First-principles data

We ran vdW-DF-cx on Sc2RuPt (P4/mmm) and found that its cell volume per atom is 16.6 Å³/atom.
When tetragonal Na₂HgF₅ (P4/mmm) is calculated with r2SCAN meta-GGA, the ρ_calc is 4.016 g/cm3, the mean NN distance is 2.290 Å, the unit cell dimension a is 5.674 Å, the unit-cell edge length c is 4.387 Å and the ⟨dNN⟩ (Na site, 10-fold coordination) is 2.946 Å.
We ran r2SCAN meta-GGA on cubic Pd₃In (Pm-3m) (uniaxially strained by +1.6% along [110], zero transverse strain) (remark: without LO-TO splitting) and found that its top zone-centre optical mode is 189 cm⁻¹.
We ran DFT-LDA on Sr2ScSbO6 (C2/m) (remark: doubtful: it includes the strain energy of another functional's geometry) and found that its E_f is -3.07 eV per atom.
We ran HSE06 hybrid DFT on orthorhombic KLaTi₂O₆ (Imm2) (lattice parameters set to KLaSn₂O₆ values) and found that its calculated E_gap is 4.02 eV.
When YZr2N3 (I4/mmm) (-1% biaxial strain in the (001) plane) is calculated with MS-B86bl, the N(E) within ~0.2 eV of EF is 0.255 states/eV per atom, the total energy per atom referenced to zero strain is 4.635 meV atom⁻¹ and the mean in-plane stress σ∥ (positive = tensile) is -5.398 GPa.
As measured, Ba2CaWO6 (I4/m) has a volume of 14.76 Å³/atom (diffraction). When cubic Ba₂CaWO₆ is calculated with r2SCAN+rVV10+SOC, the cell volume per atom is 14.7 Å³/atom.
We ran DFT-LDA on orthorhombic K₂ZnSe₂ (Ibam) and found that its E_f is -1.06 eV per atom.